DFT results

crystal & space group & system & observed & theory & remark & result \\
\hline
orthorhombic zinc orthostannate (Zn2SnO4) & No. 65 & (110) facet, 14.4 Å thick film & Zn2SnO4 (Fd-3m): ionisation energy 7.94 eV & HSE06 & - & ionization potential 7.29 eV \\
In2TeSe & R-3m & (11-20) surface, 4.2 Å film & - & WC & doubtful: it includes the strain energy of another functional's geometry & surface energy 0.33 J/m2 \\
LiNbO3-type nickel titanate & - & copper atom occupying a nickel lattice site (CuNi), 1 out of 8 & - & HSE06 & not the ground state; doubtful & theoretical widest gap near the Fermi level 2.838 eV \\
tetragonal NiCu2Zn3 & No. 123 & (101) facet, 10.4 Å thick film & - & r²SCAN & - & work function 4.35 eV \\
rutile-type silica & - & selenium atom occupying a silicon lattice site (SeSi), 1 out of 8 & undoped SiO2 (P42/mnm): optical gap 8.75 eV (single crystal, 290 K, optical absorption threshold) & PBEsol & - & theoretical widest gap near the Fermi level 3.091 eV; theoretical gap between filled and empty levels 3.091 eV \\
rhombohedral Ca4RhAg3 & No. 166 & - & - & PET-OMAD-S (machine-learned potential) & without LO-TO splitting & highest zone-center phonon 210 cm-1 \\
orthorhombic Sc2O2ClBr & No. 25 & - & - & HISS & - & theoretical smallest direct gap 5.712 eV \\
rhombohedral BaSrBiAt & No. 160 & (11-20) facet, 7.5 Å thick film & - & sX-LDA & doubtful: it includes the strain energy of another functional's geometry & surface energy 0.55 J/m2 \\
tetragonal Nb3In & No. 123 & - & Nb3In (Pm-3n): volume 18.64 Å³/atom (diffraction) & MACE-MPA-0 (machine-learned potential) & - & volume 19.1 Å³/atom \\
Pd2Au5Ag2 & C2/m & - & - & HISS & - & density of states within about 0.2 eV of the Fermi level 0.242 states/eV per atom \\
cubic MnHfF6 & No. 225 & neutral manganese vacancy (VMn), 32-atom cell, chemical potentials of the pure elements & - & HSE06 & doubtful: it includes the strain energy of another functional's geometry & formation energy 10.27 eV \\
rhombohedral FePd3 & No. 166 & (11-20) facet, 8.2 Å thick film & - & r²SCAN+rVV10 & - & work function 4.61 eV \\
monoclinic Ti2GeO6 & No. 15 & (001) facet, 10.1 Å thick film & - & HSE06 & doubtful: it includes the strain energy of another functional's geometry & surface energy 1.17 J/m2 \\
tetragonal CsAlTe2 & No. 140 & (100) facet, 4.5 Å thick film & - & r²SCAN & - & electron affinity 2.42 eV \\
AgCu5 & Amm2 & (010) surface, 5.3 Å film & - & PBEsol & - & work function 4.54 eV \\
YTaN2 & P63/mmc & La substituting for Y, 1 in 8 & - & SCAN+rVV10 & - & density of states within about 0.4 eV of the Fermi level 0.048 states/eV per atom \\